Computed values

Sc2InGa3N6 (Pm), +2% biaxial strain in the (001) plane; DFT (PBEsol); energy relative to the unstrained cell: 11.56 meV/atom; mean in-plane stress, positive in tension: 8.553 GPa
HfSi5N8 (Pm); GFN1-xTB (tight binding) (remark: without LO-TO splitting); highest zone-center phonon frequency: 964 cm-1
MoWS₄ (P-6m2), (0001) plane strained biaxially by +1%; PBE+D3(BJ); calculated band gap: 0.8 eV; vs experiment: unstrained MoWS4 (alloy, P63/mmc): band gap = 1.4 eV (photoluminescence at ambient conditions)
MoSeTe, 2D sheet; DFT (r2SCAN) (remark: doubtful); electron affinity: 3.4 eV
NiCo₃Si₈ (Pmmm); DFT (LDA); volume: 12 Å³/atom
SrPbTi2O6 (Pmm2); MACE-MPA-0 (machine-learned potential); bulk modulus: 56 GPa
Ca5ZnO6 (P-3m1); DFT (LDA); lowest optical phonon at the zone centre (negative if imaginary): 71.20 cm⁻¹; mean electronic relative permittivity: 4.093; long-wavelength refractive index (mean over directions): 2.023; birefringence (extraordinary less ordinary index): -0.025
GaIn₂P₃ (I-4m2), (001) plane strained biaxially by -3%; DFT (PBE); calculated smallest direct gap: 0.623 eV
In2GaTe2Se (Immm), +1.5% uniaxial strain along [010]; PBEsol+D3(BJ); density of states within about 0.2 eV of the Fermi level: 0.362 states/eV per atom
ZrWMo2N4 (P2/m), at 4.5 GPa; DFT (LDA); density of states within about 0.2 eV of the Fermi level: 0.447 states/eV per atom
rock-salt ZrN (Fm-3m); MACE-MPA-0 (machine-learned potential); bulk modulus: 250 GPa; vs experiment: bulk modulus = 216 GPa (single crystal, from measured single-crystal elastic constants)
PtCr₃ (P6₃/mmc); DFT (PBEsol); volume: 12 Å³/atom; vs experiment: PtCr3 (Pm-3n): volume = 13.03 Å³/atom (diffraction)
Mg₂AsCl (P3m1); DFT (PBEsol) (remark: doubtful); static dielectric constant: 15
TaW2Mo3C6 (P3m1), +0.75% biaxial strain in the (0001) plane; DFT (PBE); volume: 11 Å³/atom
Ni₃Pt₃Fe₂ (P-4m2), (001) plane strained biaxially by -1%; DFT (PBEsol); density of states within about 0.2 eV of the Fermi level: 0.885 states/eV per atom; spin polarisation near the Fermi level: -56.12 %; largest spin moment on one atom: 3.008 μB; energy relative to the unstrained cell: 2.643 meV/atom; mean in-plane stress, positive in tension: -3.337 GPa
bixbyite In2O3 (Ia-3); DFT (PBE); volume: 14 Å³/atom; vs experiment: volume = 12.94 Å³/atom (diffraction)